Computed values

Within r2SCAN+D3(BJ), Sb substituting for Se (site 2 of 2) in Sn4PtS8Se2 (Cm) (1 in 4) is found to have a unit-cell parameter a of 22.49 Å, a b of 3.661 Å, a cell parameter along the c axis of 8.779 Å, an average nearest-neighbor distance at the 3-coordinate dopant site of 2.895 Å and a volume change per atom of 0.974 %. A neutral In-on-Sc antisite (In_Sc) (12-fold site) in Al2InSc5 (I4/mcm) (periodic cell with 32 atoms) was studied in DFT (PBEsol), where its density of states within about 0.4 eV of the Fermi energy equals 1.034 states/eV per atom. A neutral At vacancy defect (Vac_At) (next to 1 Mg and 2 Sn) in a sheet of SnMgAt4 (36-atom cell, μi = μi(pure element)) was studied in r2SCAN+rVV10 (remark: doubtful: it includes the strain energy of another functional's geometry), where its formation energy equals 2.25 eV. rock-salt SrO (Fm-3m) was studied in TPSSh, where its computed widest gap in the density of states around EF equals 4.210 eV and its computed E_gap (HOMO-LUMO) equals 4.210 eV. In experiments on it, the band gap is 5.7 eV. A neutral W-on-Mo antisite (W_Mo) (site 2 of 3) in Mo3WSe2Te6 (Cm) (periodic cell with 24 atoms) was studied in DFT (LDA), where its computed widest gap in the density of states around EF equals 0.576 eV and its computed E_gap (HOMO-LUMO) equals 0.576 eV. Pb substituting for Zr (site 2 of 2) in SrHfZr2N4 (R3m) (1 in 8) was studied in DFT (r2SCAN), where its unit-cell parameter a equals 3.324 Å, its cell parameter along the c axis equals 33.76 Å, its average nearest-neighbor distance at the 6-coordinate dopant site equals 2.502 Å and its volume change per atom equals 2.822 %. the (1 0 0) Zn3Cu2Sc2 surface (C2/m) (4.2 Å thick layer) was studied in HSE12s, where its density of states within about 0.2 eV of the Fermi energy equals 0.586 states/eV per atom. Within MACE-MPA-0 (machine-learned potential), substitutional Au on the Pt site (Au_Pt) (site 2 of 2) in D0a Pt3Nb (1 in every 24 substituted) is found to have a substitution energy of 0.88 eV. Within DFT (PBEsol), the (1 0 0) SnCu5 surface (Cmmm) (3.8 Å thick layer) is found to have a surface energy per unit area of 1.37 J m-2. Bi substituting for Se in SrLaAsSe (R3m) (1 in 7) was studied in DFT (r2SCAN), where its substitution energy equals 3.52 eV. Within SOGGA, Y4SiAs2Se (I-4m2) (remark: doubtful: it includes the strain energy of another functional's geometry) is found to have a formation enthalpy of -1.45 eV/atom. NbHf4N5 (I4/m) was studied in DFT (PBEsol), where its elastic constant C33 equals 666.1 GPa, its elastic constant C44 equals 128.8 GPa, its Hill-averaged Poisson ratio equals 0.256, its vL (polycrystal) equals 6.320 km/s, its transverse wave speed cT in a polycrystalline solid equals 3.619 km/s and its elastic Debye temperature θD equals 534.3 K. Within hybrid DFT (HSE06), the (100) surface of CaNiSiGe2 (I4mm) (8.4 Å film) is found to have a work function φ of 4.21 eV. Substitutional Bi on the Te site (Bi_Te) in a sheet of Ga2S2Te (1 in every 12 substituted) was studied in PET-OMat-S (machine-learned potential), where its substitution energy equals 0.07 eV. Within r2SCAN+SOC, Lu substituting for Sc in LaSc2Zn (P4/mmm) (1 in 16) (remark: doubtful: it includes the strain energy of another functional's geometry) is found to have a substitution energy of 0.02 eV. Within HSE03, the (1 0 0) K2CsAsO4 surface (I-42m) (6.4 Å thick layer) is found to have a computed band gap Eg of 4.10 eV. Within DFT (r2SCAN), SnZn2Pt9 (P4/mmm) is found to have a unit-cell parameter a of 3.937 Å and a cell parameter along the c axis of 11.83 Å. Within DFT (PBEsol), CaBaAs2 (P-6m2) is found to have a lowest optical-branch frequency at the BZ center (negative for an imaginary mode) of 98.51 1/cm. the (0 1 0) MnAgBr3 surface (C2/m) (12.2 Å thick layer) was studied in DFT (PBEsol), where its magnetization M equals 1.00 μB/atom. The (10-10) surface of Ru5Ir (P-62m) (4.0 Å film) was studied in DFT (PBEsol), where its work function φ equals 4.50 eV. Within rVV10, Bi2BaO4 (C2/m) is found to have an atomic volume of 19.6 Å^3/atom. A neutral Ga vacancy defect (Vac_Ga) (site 2 of 3) in Ga3In3S2Se4 (P3m1) (periodic cell with 36 atoms) was studied in r2SCAN+D3(BJ) (remark: doubtful: the moment doesn't fit the electron count, so bands are partly filled on this k-mesh), where its net spin magnetic moment per cell equals 0.625 Bohr magnetons and its maximum local spin moment equals 0.051 Bohr magnetons. A neutral O vacancy defect (Vac_O) (site 6 of 6) in Sr2H3B5O11 (C2) (42-atom cell, μi = μi(pure element)) was studied in DFT (r2SCAN), where its formation energy equals 6.49 eV. Within hybrid DFT (HSE06), the (1 0 1) ZnPdLa4 surface (P4/mcc) (9.3 Å thick layer) is found to have a work function φ of 2.83 eV. A neutral Mg self-interstitial (Mg_i) in ScY2Mg (P4mm) (32-atom cell, μi = μi(pure element)) was studied in hybrid DFT (HSE06) (remark: doubtful: it includes the strain energy of another functional's geometry), where its formation energy equals 1.69 eV. Within hybrid DFT (HSE06), a neutral Mo-on-Zr antisite (Mo_Zr) (3-fold site) in MoZrCN (P3) (36-atom cell, μi = μi(pure element)) (remark: doubtful: it includes the strain energy of another functional's geometry) is found to have a formation energy of 0.95 eV. Within r2SCAN+SOC, a neutral Sc vacancy (8-fold site) in Sc3Rh4Ga (R-3m) (32-atom cell) is found to have a density of states within about 0.4 eV of the Fermi energy of 0.314 states/eV per atom. Within DFT (LDA), Ga8Te3Se4S (Pm) is found to have a computed widest gap in the density of states around EF of 0.547 eV and a computed E_gap (HOMO-LUMO) of 0.547 eV. Within PET-OMat-S (machine-learned potential), Cu2AgNi (R-3m) (remark: without LO-TO splitting) is found to have a highest optical phonon frequency at Γ of 264 1/cm. Within LAK, Pb2NaLiBr4Cl2 (P1) (remark: doubtful: it includes the strain energy of another functional's geometry) is found to have a formation enthalpy of -1.61 eV/atom. Within DFT (r2SCAN), neutral H in an interstitial position (H_i) in Pt5Mn3 (P2/m) (supercell size: 32 atoms, chemical potential limit: Mn-rich) is found to have a formation energy of 0.39 eV. Within GW (G0W0 from PBEsol), substitutional Pb on the Ba site (Pb_Ba) in ZnLa2BaO5 (I4/mcm) (1 in every 4 substituted) (remark: doubtful: the step to a band edge, which was taken from another method's bands, may not hold here) is found to have a computed widest gap in the density of states around EF of 4.944 eV and a computed E_gap (HOMO-LUMO) of 4.944 eV. Experimentally, ZnLa2BaO5 (I4/mcm) has an optical gap of 4.7 eV (roughly, from a Tauc plot for an indirect gap, at an unstated temperature, by diffuse reflectance, on a powder).